Computed values

Crystal & Space group & System & lab value & Method & Remark & Result \\
\hline
rhombohedral Sr2AuN & R-3m & lattice parameters set to Ca2AuN values & - & HSE & - & calculated energy gap 0.73 eV \\
TiCu$_3$Zn$_4$ & #123 & - & - & r²SCAN & - & mean density of states in a window of roughly ±0.2 eV centred on E$_F$ 0.492 states/eV per atom \\
Sc$_2$Mn$_2$NiRh$_3$ & #69 & - & - & r²SCAN & - & volume per atom 14.9 Å³ per atom \\
PtTe$_5$ & #10 & - & - & r²SCAN & - & lowest optical-branch frequency at the BZ center (negative for an imaginary mode) 37.08 1/cm \\
Ca2InPN4 & Pmn21 & - & - & r2SCAN+D4 & - & electron effective mass 0.28 m0 \\
In5PBi2Sb2 & R3m & - & - & r²SCAN & - & formation energy from the elements -0.15 eV per atom \\
Sr6SeSTe4 & C2/m & - & - & rMS-RPBEl & doubtful: it includes the strain energy of another functional's geometry & formation energy from the elements -1.88 eV per atom \\
MgHg$_2$Zn$_5$Se$_8$ & #156 & - & - & M06-2X & - & calculated smallest direct gap 3.745 eV \\
BaMg$_2$Sb$_2$O$_8$ & #148 & - & - & GGA-PBEsol & - & θ$_D$^el 343.7 K \\
V$_2$InN & #194 & - & - & r2SCAN+rVV10 & - & volume per atom 12.9 Å³ per atom \\
Y$_2$ZnAl$_6$ & #12 & - & - & GGA-PBEsol & doubtful: it relaxed to a cell whose proportions differ from the given one's by over 8% & electrical resistivity at 300 K 19.7 μΩ cm \\
CsCl-type LuHg & - & - & - & GGA-PBEsol & - & single-crystal elastic constant C44 46.61 GPa; ν$_H$ 0.323; longitudinal wave speed c$_L$ in a polycrystal 3.055 km s⁻¹; polycrystalline transverse sound velocity 1.564 km s⁻¹; θ$_D$^el 182.9 K \\
SrLi$_2$GeS$_2$Se$_2$ & #5 & +2% biaxial strain in the (001) plane, other dimensions held & - & rev-vdW-DF2 & - & calculated smallest direct gap 1.634 eV \\
Hf2Si2SeS & P4mm & on the lattice of Hf2Ge2SeS & - & GGA-PBEsol & - & lowest optical-branch frequency at the BZ center (negative for an imaginary mode) 91.21 1/cm \\
ScHfAg$_4$ & #123 & - & - & r²SCAN & doubtful & Drude plasma energy ħω_p along the c axis 1.756 eV; c-axis resistivity scaling figure of merit (ρ$_{0λ}$) 89.63 10⁻¹⁶ Ω m² \\
PbGe$_2$Si$_5$ & #8 & - & - & vdW-DF3-opt2 & - & calculated energy gap 0.00 eV \\
Mn$_2$NiPt$_9$ & #164 & +2.4% biaxial strain in the (0001) plane & - & GGA-PBEsol & - & out-of-plane strain normal to (0001) -1.876 % \\
ZnNi$_2$Sb & #225 & - & - & optB88-vdW & - & lowest optical-branch frequency at the BZ center (negative for an imaginary mode) 105.2 1/cm \\
InGa3P2Sb2 & C2 & - & - & r²SCAN & - & formation energy from the elements -0.32 eV per atom \\
ferroelectric lithium niobate & - & - & LiNbO3 (R-3): highest zone-centre phonon 738 cm⁻¹ (powder, Raman scattering) & r²SCAN & without LO-TO splitting & ω$_{max}$(Γ) 889 1/cm \\
Mg$_4$Mn$_4$SnSi$_2$Ge & #107 & - & - & LDA & - & total magnetic moment per atom 0.53 Bohr magnetons per atom \\
Ga$_3$AlNSb$_2$As & #6 & - & - & PET-MAD-S 1.6 (machine-learned potential) & - & volume per atom 21.8 Å³ per atom \\
RuPt & I41/amd & - & - & r²SCAN & - & volume per atom 14.3 Å³ per atom \\
dolomite-type SrMgC$_2$O$_6$ & - & - & - & GGA-PBEsol & - & Voigt–Reuss–Hill shear modulus 36.41 GPa; E$_{VRH}$ 95.76 GPa; single-crystal elastic constant C11 187.2 GPa; single-crystal elastic constant C12 67.66 GPa; single-crystal elastic constant C13 56.87 GPa \\
B1 lead telluride & - & - & static permittivity 414 (298 K) & SG4 & doubtful & static relative permittivity 142.1 \\
L12 zirconium trialuminide & - & at 3 GPa & - & HISS & without LO-TO splitting & ω$_{max}$(Γ) 353 1/cm \\
Na$_2$PbCl$_6$ (sodium hexachloroplumbate) & #164 & - & - & HSE & doubtful: two programs disagree under PBEsol & cell length c 6.810 Å \\
LaCoNiAs2 & I-4m2 & -3% uniaxial strain along [001] & - & rMS-RPBEl & doubtful: it relaxed to a cell whose proportions differ from the given one's by over 8% & volume per atom 17.2 Å³ per atom \\
TiHfNiAu & #99 & - & - & r2SCAN-L & - & calculated energy gap 0.00 eV \\
InPd2Cu & Fm-3m & - & - & HSE & - & formation energy from the elements -0.57 eV per atom \\
Zr$_2$SnPtS$_8$ & #156 & on the lattice of Ti2SnPtS8 & - & r2SCAN0 & - & calculated smallest direct gap 2.872 eV \\
CaHgC4N4S4 & I-4 & - & - & r2SCAN+SOC & - & formation energy from the elements -0.18 eV per atom \\